DFT results

Experimentally, WO3 (P21/c) has a volume of 13.22 Å³/atom (diffraction). WO3 in #221 was studied in PBEsol, where its V/N equals 13.8 Å³/atom.

BeTi in Pm-3m was studied in revTPSS, where its V/N equals 12.4 Å³/atom.

Li6CS in #187 (+3% biaxial strain in the (0001) plane) was studied in PBE, where its V/N equals 13.2 Å³/atom.

LiRuN in #186 was studied in PBE, where its V/N equals 12.7 Å³/atom.

Zr3TiO8 in #38 was studied in LDA, where its V/N equals 10.5 Å³/atom.

In experiments on unstrained CsGa7 (R-3m), the volume is 22.97 Å³/atom (diffraction). CsGa7 in #166 (+1% uniaxial strain along [0001]) was studied in PET-OMat-S (machine-learned potential), where its V/N equals 24.2 Å³/atom.

Within PET-OMAD-S (machine-learned potential), Li4NCl in #166 is found to have a V/N of 12.3 Å³/atom.

Within PBE, Co2Al13Cd in #38 (+0.5% biaxial strain in the (001) plane) is found to have a V/N of 16.6 Å³/atom.

Within PBE, SnGeSi4As8 in #6 is found to have a V/N of 25.8 Å³/atom.

SnSiGe2 in #160 was studied in GFN1-xTB (tight binding), where its V/N equals 25.3 Å³/atom.

RuFe2Co in #123 was studied in SevenNet-0 (machine-learned potential) (remark: doubtful: it relaxed to a cell whose proportions differ from the given one's by over 8%), where its V/N equals 12.5 Å³/atom.

Within r²SCAN, BaCaTi2O6 in #123 (-1.6% uniaxial strain along [110]) is found to have a V/N of 12.0 Å³/atom.

Li5AgTe3 in #189 was studied in r²SCAN, where its V/N equals 25.7 Å³/atom.

GeSi7 in #115 was studied in LDA, where its V/N equals 20.0 Å³/atom.

Within PBEsol, BaPbTi2O6 in #225 (at 16 GPa) is found to have a V/N of 11.5 Å³/atom.

Mn2ZnAl in #123 (+0.8% uniaxial strain along [001]) was studied in PBEsol, where its V/N equals 12.8 Å³/atom.